Calculated properties

| Crystal | Symmetry | System | experiment | Functional | Remark | Result |
|---|---|---|---|---|---|---|
| Sr2MgAg2 | C2/c | - | - | r²SCAN | - | mean linear thermal expansion coefficient at 300 K within the full quasi-harmonic approximation (r2SCAN) 22.5 ppm/°C; proportion of the positive part of the thermal expansion coefficient α at 300 K cancelled by phonons with Grüneisen parameter γ < 0, from the r2SCAN functional 0.00 % |
| murdochite-type Ni6MnO8(100) | - | - | - | r²SCAN+U | - | surface formation energy 1.18 J m-2 |
| Na2BeSnS4(121) | I-4 | - | - | r²SCAN | - | surface formation energy 0.48 J m-2 |
| Zn3Al2S6 | R3 | (11-20) surface | - | r²SCAN+rVV10 | - | surface formation energy 0.75 J m-2 |
| PtS | P4_2/m | Mg_i | - | r²SCAN, against HSE06's band edges | - | depth of the defect's deepest level from the nearer band edge 0.08 eV |
| YMoB4 | Pbam | - | - | r²SCAN+rVV10 | - | bulk modulus 224 GPa |
| Ta3AlC2 | P63/mmc | - | - | r²SCAN | - | G-modulus 170 GPa; Young's modulus (Y) 412 GPa |
| HfSn7O16 | Immm | - | - | r²SCANh | - | net magnetic moment μ 0.00 μ_B/atom |
| Sc7NbN8 | Fm-3m | - | - | r²SCAN | - | bulk modulus 229 GPa |
| ZrCuSiAs-type LaZnAsO | - | - | - | r²SCAN | - | crystallographic density Dx 6.44 g/cm^3; signed distance to the hull of all other phases (positive above) -130 meV per atom; E_coh per atom 4.86 eV/atom |
| ZnGaAlO4 | Imma | N on O's site | - | r²SCAN, against HSE06's band edges | - | donor depth below Ec 3.77 eV; depth of the deepest nitrogen defect level 2.17 eV; acceptor ionisation energy (EA − EV) 2.17 eV |
| monoclinic SrNb2O6 | - | - | - | r²SCAN | - | E_f -3.13 eV/atom |
| Ca5Y3Mn3Ti5O24 | P1 | - | - | r²SCAN+U | the magnetic order is undecided | largest atomic magnetic moment 3.36 μ_B; saturation magnetization 0.31 T; energy gain of the FM state over the most stable alternative spin configuration 0.0 meV per magnetic atom |
| HfAu | P4/nmm | (110) surface | - | r²SCAN | - | surface formation energy 1.63 J m-2 |
| CsCl-type MgO | - | - | - | a fit to the RPA's screening (on r²SCAN's bands) | - | inverse screening length μ 1.46 Å⁻¹ |
| IrB2 | Pmmn | - | - | r²SCAN | - | bulk modulus 291 GPa |
| Cd2ZnTe2Se | Cmc2_1 | Cu_i | - | r²SCAN+rVV10 | - | ΔV_rel(Cu_i) 18.7 Å^3; change in the cell's net magnetic moment due to a single copper interstitial 0.00 μ_B |
| Sr3MgSi2O8 | C2/c | - | Sr3MgSi2O8 (monoclinic P21/a, P21/c): band gap 5.96 eV (powder, diffuse reflectance spectroscopy) | HSE | - | calculated bandgap 6.62 eV |
| LaCu2Ga2 | I4/mmm | - | - | r²SCAN+rVV10 | - | E_f -0.48 eV/atom |
| niocalite Ca7NbSi4O17F | - | - | - | r²SCAN | - | net magnetic moment μ 0.00 μ_B/atom |
| Ta3Al2N | P4_132 | C_i | - | r²SCAN | with the framework broken | E_bind (single C interstitial) -2.69 eV |
| BeGeAs2 | I-42d | - | - | r²SCAN, harmonic | - | minimum optical phonon frequency at q = 0 (r2SCAN, imaginary given as negative) 106 cm⁻¹; highest Γ-point phonon frequency without LO-TO splitting (r2SCAN) 542 cm⁻¹; lowest phonon frequency at cell-doubling wave vectors from r2SCAN (negative values denote imaginary modes) 78 cm⁻¹; r²SCAN minimum phonon frequency (negative if imaginary, otherwise set to 0) 0 cm⁻¹; maximum phonon wavenumber at the r2SCAN level 546 cm⁻¹; mean vibrational frequency from the r²SCAN functional 264 cm⁻¹ |
| Cu2InGaTe2Se2 | C2 | - | - | r²SCAN+rVV10 | - | E_f -0.41 eV/atom |
| Ba2UO5 | C2/c | - | - | HSE06 with spin-orbit coupling where it matters, at 300 K | - | n-type DOS effective mass md* at the HSE06 level 18.05 m_e |